Computed values

MS-PBEl gives CuFe2Zr3 [P4/mmm, No. 123] (remark: doubtful: it includes the strain energy of another functional's geometry) an enthalpy of formation of -0.19 eV per atom. r2SCAN meta-GGA gives Cs2ZnClI3 [Immm] a CBM effective mass of 0.50 m0. HSE06 hybrid DFT predicts that ordered ZnS0.25Te0.75 [R3m, No. 160] (remark: doubtful: it includes the strain energy of another functional's geometry) has an enthalpy of formation of -0.64 eV per atom. TPSS predicts that Ni (+1.5% uniaxial strain along [111], other dimensions held) has an electronic density of states near the Fermi level (within about 0.2 eV) of 1.546 states/eV per atom, an avg. Fermi velocity vF of 2.916 10⁵ m/s, a spin polarization P close to the Fermi level of -78.97 %, a largest local spin magnetic moment μ_spin of 0.664 Bohr magnetons, a strain energy of 2.515 meV atom⁻¹ and a uniaxial stress (tension positive) of 5.953 GPa. Experimentally, unstrained Ni (Fm-3m) has an ordered moment of 0.6 μB (for Ni, reduced to saturation at 0 K). r2SCAN meta-GGA predicts that O4OsRb3 [I4/mmm, No. 139] (remark: doubtful: the average over energy may be far from the value at the Fermi level itself, and can even change the other way) has an electronic density of states near the Fermi level (within about 0.2 eV) of 0.666 states/eV per atom. r²SCAN+D3(BJ) predicts that Hf3NbSe8 [P-6m2, No. 187] (on the lattice of Mo3NbSe8) has an electronic density of states near the Fermi level (within about 0.4 eV) of 0.351 states/eV per atom. r2SCAN meta-GGA predicts that AlCoGa [P4_2/mmc, No. 131] (+3% uniaxial strain along [001]) has a lattice parameter a of 4.050 angstrom, a c lattice constant of 5.394 angstrom, a D_calc of 5.842 g/cm³, an average nearest-neighbour interatomic distance of 2.433 angstrom, a distance from cobalt to the closest atom in its first coordination shell of 2.433 angstrom and a first-shell Co bond distance (max.) of 2.697 angstrom. DFT (PBEsol) predicts that orthorhombic Br3CsPb (+2% uniaxial strain along [001]) has a cell volume per atom of 36.9 Å³/atom. When unstrained Br3CsPb (Pnma) is measured, the volume is 39.66 Å³/atom (293 K, diffraction). r²SCAN+SOC predicts that IrCoPb2 [P4/mmm] has a computed bandgap energy of 0.00 eV. MACE-MPA-0 (machine-learned potential) predicts that BCu2Pd6 [Fm-3m, No. 225] (+3% biaxial strain in the (001) plane, other dimensions held) has a strain energy of 21.94 meV atom⁻¹ and an average of the two in-plane principal stresses (tension taken as positive) of 7.658 GPa. r2SCAN meta-GGA predicts that CuMnZn6 [P4/mmm, No. 123] (+3% biaxial strain in the (001) plane, other dimensions held) has a net spin moment of 0.46 Bohr magnetons per atom. PET-OMat-S (machine-learned potential) predicts that MoAs [P63/mmc] has a Voigt–Reuss–Hill shear modulus of 96.39 GPa, a Young's modulus (Voigt–Reuss–Hill average) of 243.2 GPa, a ν (Hill average) of 0.262, a longitudinal wave speed cL in a polycrystal of 5.854 km/s, a vt (polycrystal) of 3.326 km/s and a θD from the mean sound velocity of 434.3 K. DFT-LDA gives FeTa5 [P4/mmm, No. 123] a net spin moment of 0.05 Bohr magnetons per atom. DFT (PBEsol) gives MoV9W [Cm, No. 8] a cell volume per atom of 13.4 Å³/atom. DFT (PBEsol) predicts that Pt2Cu3Al2 [R3m] has an electronic density of states near the Fermi level (within about 0.2 eV) of 0.424 states/eV per atom. WC gives Ge4SSe2Te [P4mm] (remark: doubtful: it includes the strain energy of another functional's geometry) an enthalpy of formation of -0.20 eV per atom. PET-OMat-S+D3(BJ) (machine-learned potential) gives Cd5Hg2STe6 [Cm, No. 8] a Voigt–Reuss–Hill shear modulus of 12.74 GPa, a Young's modulus (Voigt–Reuss–Hill average) of 34.64 GPa, a ν (Hill average) of 0.359, a longitudinal wave speed cL in a polycrystal of 3.040 km/s, a vt (polycrystal) of 1.425 km/s and a θD from the mean sound velocity of 148.5 K. MS0 gives Al2GaIn3P6 [C222, No. 21] (remark: doubtful) a CBM effective mass of 0.19 m0. HSE06 hybrid DFT gives 9R-SZn a computed bandgap energy of 3.34 eV. When SZn (sphalerite, F-43m) is measured, the band gap is 3.6 eV. HSE06+D3 predicts that C6H16Al2Cl4N2 [P-1] (+0.5% uniaxial strain along [010]) has a lattice parameter a of 6.742 angstrom, a unit-cell parameter b of 7.364 angstrom, a c lattice constant of 8.087 angstrom, a D_calc of 1.507 g/cm³, an average nearest-neighbour interatomic distance of 1.309 angstrom and a distance from chlorine to the closest atom in its first coordination shell of 2.113 angstrom. HSE06 hybrid DFT gives LiPbBr3 [Pm-3m] a computed bandgap energy of 2.12 eV. DFT (PBEsol) gives Ag4AuSc5 [P4/mmm, No. 123] a lowest q = 0 optical phonon frequency ν_opt (minus sign if imaginary) of 46.22 cm⁻¹. SevenNet-l3i5 (machine-learned potential) predicts that Cd2GeO4 [Pbam] has a bulk modulus B0 of 152 GPa. rVV10 gives Ag6Au3In2 [C2/m, No. 12] a computed bandgap energy of 0.00 eV.